Calculated properties

ScAgIn<sub>2</sub> (Fm-3m) / r²SCAN / volume per atom 21.2 Å³ per atom
TaNb3W2Mo6 (Immm), at 12 GPa / SevenNet-0 (machine-learned potential) / volume per atom 15.9 Å³ per atom
Fe<sub>2</sub>Ni<sub>5</sub>Zn (I4/mmm) / MACE-MPA-0 (machine-learned potential) / volume per atom 11.5 Å³ per atom
Hg<sub>2</sub>SiGe<sub>2</sub> (Cm) / r²SCAN / volume per atom 24.6 Å³ per atom
MnIr2 (C2/m) / r²SCAN (remark: not the ground state; doubtful) / volume per atom 13.0 Å³ per atom
Na<sub>6</sub>HgSn<sub>2</sub> (C2/m) / r²SCAN / volume per atom 28.7 Å³ per atom
CdS (cadmium sulfide) (R-3m) / PET-OMat-S+D3(BJ) (machine-learned potential) / volume per atom 24.5 Å³ per atom; vs lab value: CdS (F-43m): volume 24.81 Å³/atom (diffraction)
MoAu (Pm-3m) / LDA / volume per atom 16.0 Å³ per atom